Simulation summary

| Compound | Symmetry | System | Functional | Remark | Result | expt. |
|---|---|---|---|---|---|---|
| lanthanum indium oxide | R-3c | uniaxial [0001] strain of -2% | MACE-MPA-0 (machine-learned potential) | - | strain energy 2.748 meV/atom; tension-positive uniaxial stress -3.081 GPa | - |
| K2SeO | P63mc | - | PBEsol | without LO-TO splitting | ω$_{max}$(Γ) 546 cm⁻¹ | - |
| gamma-Si3N4 | Fd-3m | +1.5% biaxial strain in the (001) plane | r2SCAN+D3(BJ) | - | strain energy 6.909 meV/atom; mean biaxial stress (tension positive) 8.955 GPa | - |
| GeO$_{8}$SiZn$_{4}$ | I-4 | - | r2SCAN | - | min. optical phonon freq. at Γ (imag. as negative) 95.50 cm⁻¹ | - |
| γ-tellurium(IV) oxide | - | -1% biaxial strain parallel to (100) | SevenNet-l3i5 (machine-learned potential) | - | strain energy 0.539 meV/atom; mean biaxial stress (tension positive) -0.538 GPa | - |
| Fe2Pt3Ni3 | P4mm | - | PET-OMat-S (machine-learned potential) | without LO-TO splitting | ω$_{max}$(Γ) 250 cm⁻¹ | - |
| θ-dinickel silicide | P6$_{3}$/mmc | pressure: 15 GPa | PBEsol | - | average DOS within approximately ±0.2 eV of the Fermi level 0.521 states/eV per atom | - |
| cobalt monoaluminide | P-3m1 | - | rVV10 | - | average DOS within approximately ±0.2 eV of the Fermi level 0.858 states/eV per atom; spin polarisation near the Fermi level -47.25 %; maximum site-projected spin moment 1.751 μ_B | - |
| zinc blende indium monophosphide | - | +2.4% biaxial strain parallel to (001) | PBE | - | calculated minimum vertical band gap 0.395 eV | unstrained InP (F-43m): band gap = 1.34 eV (298 K) |
| BiGaO$_{3}$ | R-3c | - | LDA (VWN) | - | calculated energy gap 2.31 eV | - |
| C$_{3}$Ge$_{3}$Sn$_{2}$ | P3m1 | - | PBEsol | - | ρ 6.425 g/cm³; ⟨d$_{NN}$⟩ 2.049 Å; lattice parameter along the a axis 2.970 Å; lattice parameter c 16.63 Å; mean first-shell distance at the Sn site 2.772 Å | - |
| Ga$_{2}$SeTe | R3m | - | r2SCAN+D3(BJ) | - | m$_{e}$* 0.15 m0 | - |
| CsCl-type MnPd | - | - | MS2 | not the ground state | net magnetic moment μ 2.27 Bohr magnetons per atom | - |
| zinc metagermanate ilmenite | - | - | HSE06@PBE | - | calculated energy gap 3.86 eV | - |
| C$_{2}$CrHf | R-3m | - | PBE | - | formation energy from the elements -0.36 eV/atom | - |
| Mg$_{4}$O$_{5}$Zn | R-3m | - | SevenNet-0 (machine-learned potential) | - | Hill shear modulus 80.75 GPa; VRH Young's modulus 203.6 GPa; elastic modulus C$_{11}$ 264.2 GPa; elastic modulus C$_{12}$ 86.58 GPa; elastic modulus C$_{13}$ 76.03 GPa; elastic modulus C$_{33}$ 271.8 GPa | - |
| Sr2Hf2SiCl5 | Immm | - | PBEsol | - | V/N 23.5 Å³ per atom | - |
| BiZn | Pbca | -0.8% biaxial strain parallel to (001) | PBEsol | - | V/N 26.1 Å³ per atom | unstrained BiZn (P63mc): volume = 33.44 Å³/atom (diffraction) |
| molybdenum(IV) selenide | - | two-dimensional crystal, uniaxial ΔL/L$_{0}$ = -2.4% along the in-plane direction orthogonal to a shortest lattice vector | PET-OMat-S (machine-learned potential) | - | strain energy 5.678 meV/atom; uniaxial stress (tension positive) -2.338 N/m | - |
| Ba$_{2}$CdO$_{6}$Os | Fm-3m | - | r2SCAN | - | net magnetic moment μ 0.20 Bohr magnetons per atom | - |
| half-Heusler MnPtSn | F-43m | pressure: 12 GPa | MACE-MPA-0 (machine-learned potential) | without LO-TO splitting | ω$_{max}$(Γ) 188 cm⁻¹ | - |
| Se$_{8}$SnTi$_{2}$V | P-3m1 | -2.4% biaxial strain parallel to (0001) | PBE+D3(BJ) | - | average DOS within approximately ±0.4 eV of the Fermi level 0.408 states/eV per atom; spin polarisation near the Fermi level 25.13 %; maximum site-projected spin moment 1.110 μ_B; strain energy 10.70 meV/atom; mean biaxial stress (tension positive) -3.294 GPa | - |
| AuITe$_{2}$ | Pmma | - | PBE+D3(BJ) | - | calculated energy gap 0.00 eV | - |
| cubic CsCdCl3 | Pm-3m | - | PW91 | - | VRH Poisson's ratio 0.297; polycrystalline longitudinal elastic wave velocity v$_{l}$ 3.571 km/s; transverse sound velocity v$_{t}$ of the polycrystalline aggregate 1.917 km/s; Debye temperature from elastic constants 204.8 K | - |